Computed values

crystal; symmetry; functional; remark; net magnetization [Bohr magnetons per atom]; experimental value
Heusler Co2MnSi; -; DFT (r2SCAN); -; 1.25; saturation moment per atom 1.268 μB (L2_1 full Heusler, 4 K, neutron diffraction)
GdIr2; Fd-3m; r2SCANh; -; 2.37; saturation moment per atom 2.28 μB (cubic Laves)
2-MnP4; P-1; RPBE; -; 0.00; -
pyrophanite (MnTiO3); R-3, rhombohedral; AM05; in its own antiferromagnetic order; 0.00; -
cubic Laves phase CeAl2; -; DFT (r2SCAN); -; 0.39; -
K3GdF6; P21/c; optB88-vdW; -; 0.70; -
crednerite CuMnO2; -; LAK; in its own antiferromagnetic order; 0.00; -
Ba2YCu4O8 (Y124); -; r2SCAN+U; -; 0.07; -
β-pyrochlore CsOs2O6; -; r2SCAN+D3; in its own antiferromagnetic order; 0.00; -
B2 YRh; Pm-3m; vdW-DF3-opt2; -; 0.00; -
δ-TiH2; -; r2SCAN+rVV10; -; 0.07; -
TiCoSn; F-43m; LAK; -; 0.01; saturation moment per atom 0.119 μB (C1_b half-Heusler)
full-Heusler Rh2MnGe; -; PBE0; -; 1.26; saturation moment per atom 1.07 μB (L21, spontaneous magnetisation at 4.2 or 5 K)
GdPt; Pnma, orthorhombic; DFT (r2SCAN); -; 3.63; saturation moment per atom 3.35 μB (polycrystal, 4.2 K, spontaneous magnetization)
Sr2CuO2Br2; I4/mmm, tetragonal; HSE06+D3; in its own antiferromagnetic order; 0.00; -
Cu12Sb4S13; I-43m; DFT (r2SCAN); -; 0.00; -
CeCu2Si2; I4/mmm, tetragonal; PBE+D3; -; 0.00; -
VCo3; P63/mmc, hexagonal; r2SCAN0; -; 0.51; -
Cr2(SO4)3; R-3, rhombohedral; vdW-DF2; in its own antiferromagnetic order; 0.00; -
IrSi3; P63mc, hexagonal; r2SCAN+rVV10; -; 0.00; -
CsGdZnTe3; Cmcm, orthorhombic; DFT-PBE; in its own antiferromagnetic order; 0.00; -
EuF2; Fm-3m, cubic; HSE06+D3; in its own antiferromagnetic order; 0.00; -
Pb2MnO4; P-421c, tetragonal; HSEsol; in its own antiferromagnetic order; 0.00; -
Mo5Ge3; P63/mcm, hexagonal; r2SCAN0; in its own antiferromagnetic order; 0.00; -